{"compound": "body-centered tetragonal Ga", "method": "r2SCAN-L", "electronic DOS in a window of about ±0.4 eV centered on the Fermi energy [states/eV per atom]": 0.390}
{"compound": "Ba2AgZn7", "space_group": "P-4m2", "system": "substitutional cadmium impurity at the zinc site (site 3 of 5), 1-in-28 replacement", "method": "r²SCAN", "substitution energy E_sub [eV]": -0.08}
{"compound": "BiSbSe2Te", "space_group": "P2_1/m", "system": "2D sheet, 2 monolayers", "method": "LAK", "calculated VBM–CBM gap [eV]": 0.96, "experimental value": "bulk BiSbSe2Te (alloy, R-3m): band gap 0.16 eV (300 K, onset of infrared transmittance)"}
{"compound": "Ru3Pd3Al5Ga", "space_group": "Cmm2", "method": "PET-OMAD-S (machine-learned potential)", "transverse acoustic velocity vT in polycrystalline form [km/s]": 3.230, "Debye temperature derived from elastic moduli [K]": 450.0}
{"compound": "TaNb3As4Se4", "space_group": "C2", "method": "r2SCAN+SOC", "mean atomic volume [Å³ per atom]": 19.0}
{"compound": "SrCaZn2Sn2", "space_group": "P3m1", "method": "HSE06", "remark": "doubtful: it relaxed to a cell whose proportions differ from the given one's by over 8%", "electronic DOS in a window of about ±0.4 eV centered on the Fermi energy [states/eV per atom]": 0.144}
{"compound": "ZrSn2PtSe8", "space_group": "C2", "system": "2D sheet, 1L", "method": "LDA", "conduction band minimum below the vacuum level [eV]": 5.36}
{"compound": "CsClF6", "space_group": "R-3", "system": "(11-20) surface, 3.9 Å film", "method": "HSE06", "IP [eV]": 8.28}